First-principles data

1. Sc₂ZrZn in No. 123: HSE06 Fermi velocity averaged over the Fermi surface 2.850 10⁵ m/s
2. MnPd₂Pb in No. 225, +2.4% biaxial strain in the (001) plane: r²SCAN (remark: doubtful) energy difference ΔE with respect to the unstrained lattice 1.820 meV atom⁻¹
3. D022 VNi3 in I4/mmm: r²SCAN volume per atom 10.9 Å³ per atom; vs measured: volume = 11.14 Å³/atom (diffraction)
4. AlSb in F-43m, +0.75% shear strain between [110] and [001]: HSE06 computed min. direct gap 2.231 eV, energy difference ΔE with respect to the unstrained lattice 0.213 meV atom⁻¹, shearing stress (τ) 0.310 GPa; vs measured: unstrained AlSb (zincblende, F-43m): smallest direct gap = 2.22 eV
5. Sc₃CoIn₂ in No. 123, +2.4% biaxial strain in the (110) plane: LDA net spin moment 0.02 Bohr magnetons per atom
6. HfSn₂Se₆ in No. 148, +3.6% uniaxial strain along [11-20]: HSE06+D3(BJ) volume per atom 25.1 Å³ per atom
7. TaWZr₂C₄ in No. 10: optB88-vdW volume per atom 11.8 Å³ per atom
8. SiGe in Fmmm, at 1 GPa: BEEF-vdW (remark: without LO-TO splitting) highest Γ-point phonon frequency 482 cm⁻¹; vs measured: Si0.5Ge0.5 (diamond-type random alloy, Fd-3m): highest zone-centre phonon = 490 cm⁻¹ (film, 300 K, Raman scattering)
9. SiSSe in No. 12, -4.5% biaxial strain in the (001) plane: HSE06+D3 (remark: without LO-TO splitting) highest Γ-point phonon frequency 611 cm⁻¹
10. K5AuBr4 in C2/m: PBEsol (remark: without LO-TO splitting) highest Γ-point phonon frequency 132 cm⁻¹
11. Nb8V in I4/mmm: HSE06 computed VBM–CBM gap 0.00 eV
12. Na₃Li₃TePo₂ in No. 44: WC (remark: doubtful: it includes the strain energy of another functional's geometry) enthalpy of mixing ΔH_mix from the Immm end members Na₆TePo₂ and Li₆TePo₂ 45.03 meV atom⁻¹
13. FeGeN₂ in No. 194: SCAN D(E) averaged from about 0.2 eV below to about 0.2 eV above E_F 0.394 states/eV per atom, spin polarisation near the Fermi level -24.96 %, largest single-site spin moment (m_max) 1.704 μ_B
14. Lu2WO6 in I-42m: r2SCAN+rVV10 effective mass of electrons 2.38 mₑ
15. GaO in No. 44, +1% uniaxial strain along [010], other dimensions held: revPBE0 computed VBM–CBM gap 3.51 eV
16. Ti4RhCu3 in P4mm: LDA D(E) averaged from about 0.2 eV below to about 0.2 eV above E_F 0.665 states/eV per atom
17. Al2CO in P-4m2, +2% biaxial strain in the (001) plane: PBEsol lowest q = 0 optical phonon frequency ν_opt (minus sign if imaginary) 308.3 cm⁻¹, Tr(κ_L)/3 at 300 K 49.25 W/(m K), 300 K lattice thermal conductivity (LTC) transverse to the c axis 56.16 W/(m K), κ_ph ∥ c at 300 K 35.43 W/(m K), direction-averaged lattice contribution to the thermal conductivity at 300 K with every element isotopically pure 49.34 W/(m K)
18. TaPt in No. 51, +2% uniaxial strain along [001]: vdW-DF2 volume per atom 17.8 Å³ per atom
19. In₄Ga₃P₃As₄ in No. 160: PET-OMAD-S (machine-learned potential) formation energy from the elements -0.23 eV/atom
20. YInSSe in No. 160: SevenNet-0 (machine-learned potential) (remark: without LO-TO splitting) highest Γ-point phonon frequency 222 cm⁻¹
21. KSbS₂ in No. 15, -1.5% uniaxial strain along [010]: r²SCAN (remark: without LO-TO splitting) highest Γ-point phonon frequency 334 cm⁻¹
22. Hf2NbCN2 in I4/mmm: optB88-vdW D(E) averaged from about 0.2 eV below to about 0.2 eV above E_F 0.286 states/eV per atom
23. Cu₂YBiO₆ in No. 146: PET-OMat-S (machine-learned potential) elastic constant C44 49.39 GPa, Poisson's ratio (Hill) 0.315, polycrystalline longitudinal sound velocity 4.987 km s⁻¹, polycrystalline transverse sound velocity 2.593 km s⁻¹, Debye temperature from elastic wave velocities 380.4 K
24. CdSnZn₂Te₄ in No. 12, +3% biaxial strain in the (010) plane, other dimensions held: BLYP D(E) averaged from about 0.2 eV below to about 0.2 eV above E_F 0.174 states/eV per atom